Computed values

triclinic GeSi7 in P1, B substitutional on Si (BSi) (site 3 of 7), 1 in every 28 substituted by DFT (PBEsol) => calculated widest band gap in the vicinity of the Fermi level 0.385 eV, calculated highest occupied to lowest unoccupied eigenvalue gap 0.000 eV
monoclinic LaTaO4 in P21/c by DFT-LDA => calculated widest band gap in the vicinity of the Fermi level 3.362 eV, calculated highest occupied to lowest unoccupied eigenvalue gap 3.362 eV
rhombohedral ScGaAlInO6 in R3 by PBE0+D3(BJ) => calculated widest band gap in the vicinity of the Fermi level 5.812 eV, calculated highest occupied to lowest unoccupied eigenvalue gap 5.812 eV
trigonal Cu2GaAlO4 in P-3m1, at a (0001) biaxial strain of -3% by optB88-vdW => calculated widest band gap in the vicinity of the Fermi level 1.525 eV, calculated highest occupied to lowest unoccupied eigenvalue gap 1.525 eV [measured: unstrained CuAl0.5Ga0.5O2 (alloy, R-3m): band gap = 2.84 eV (optical absorption)]
monoclinic ZrO2, N substitutional on O (NO) (4-fold site), dopant: N, 12.5% by HSE06@PBE => calculated widest band gap in the vicinity of the Fermi level 2.748 eV, calculated highest occupied to lowest unoccupied eigenvalue gap 1.550 eV, M_tot per cell 1 μB, maximum local spin moment 0.240 μB [measured: undoped ZrO2 (P21/c): band gap = 5.5 eV]
GaAl5N6 in P31m, C substituting for N (site 2 of 3), 1 in 18 by DFT (r2SCAN) => calculated widest band gap in the vicinity of the Fermi level 3.708 eV, calculated highest occupied to lowest unoccupied eigenvalue gap 0.000 eV
BN, 2D form by DFT (PBE) => calculated widest band gap in the vicinity of the Fermi level 4.657 eV, calculated highest occupied to lowest unoccupied eigenvalue gap 4.657 eV
trigonal Cd3S2Se in P3m1 by HSE06@PBE => calculated widest band gap in the vicinity of the Fermi level 1.591 eV, calculated highest occupied to lowest unoccupied eigenvalue gap 1.591 eV
GaAlN2 in Cm, neutral Al interstitial, 36-atom cell by DFT (r2SCAN) => calculated widest band gap in the vicinity of the Fermi level 1.145 eV, calculated highest occupied to lowest unoccupied eigenvalue gap 0.651 eV
GeSe, sheet by DFT (PBEsol) => calculated widest band gap in the vicinity of the Fermi level 0.856 eV, calculated highest occupied to lowest unoccupied eigenvalue gap 0.856 eV
BiSbTe3, Si substitutional on Sb (SiSb) in a sheet, with 25% silicon and +0.8% equibiaxial strain in the sheet plane by r²SCAN+D3(BJ) (remark: doubtful: the moment doesn't fit the electron count, so bands are partly filled on this k-mesh) => calculated widest band gap in the vicinity of the Fermi level 0.425 eV, calculated highest occupied to lowest unoccupied eigenvalue gap 0.000 eV
Cs2S3 in Cc, Se substituting for S (4-fold site), 1 in 18 by DFT (PBEsol) => calculated widest band gap in the vicinity of the Fermi level 1.281 eV, calculated highest occupied to lowest unoccupied eigenvalue gap 1.281 eV